With vdW-DF, we obtain for ordered CdS0.6Se0.2Te0.2 in Imm2, orthorhombic (at 4 GPa) a volume of 27.6 Å³ per atom.
Calculations on CuCsO in I4/mmm, tetragonal with r2SCAN yield a volume of 24.6 Å³ per atom. When CuCsO (Ama2) is measured, the volume is 25.60 Å³/atom (diffraction).
With PBE+D3(BJ), we obtain for ordered W0.5Mo0.5S2 in P-6m2, hexagonal (-2.4% isotropic strain within the (0001) plane) a volume of 16.7 Å³ per atom.
With PBEsol, we obtain for NiAs-type CuSn in P63/mmc, hexagonal a volume of 18.3 Å³ per atom. In experiments on CuSn (P63/mmc), the volume is 19.33 Å³/atom (diffraction).
With PET-OMat-S (machine-learned potential), we obtain for CuAgTi2 in P4mm, tetragonal (+0.75% isotropic strain within the (001) plane) a volume of 15.8 Å³ per atom.
Calculations on WLiCsO4 in F-43m, cubic with PBE+U yield a volume of 22.4 Å³ per atom.
With MS2, we obtain for B2 W0.5Mo0.5 a volume of 15.5 Å³ per atom.
Calculations on ordered Hf0.75Zr0.25O2 in Amm2, orthorhombic (-1.6% uniaxial deformation along [010]) with PBEsol yield a volume of 10.8 Å³ per atom.
With rev-vdW-DF2, we obtain for ordered Al0.5In1.5O3 in R3, rhombohedral (+1.6% isotropic strain within the (0001) plane) a volume of 12.0 Å³ per atom.
With PBEsol, we obtain for thortveitite-type Mg2As2O7 (+1.5% isotropic strain within the (010) plane) a volume of 12.2 Å³ per atom. Experiment gives unstrained Mg2As2O7 (C2/m) a volume of 11.77 Å³/atom (diffraction).
With PET-OMAD-S+D3(BJ) (machine-learned potential), we obtain for HfSrS3 in P4mm, tetragonal a volume of 23.4 Å³ per atom.
Calculations on W3V2Ta in Cmmm, orthorhombic (-0.75% uniaxial deformation along [100]) with LDA yield a volume of 14.8 Å³ per atom.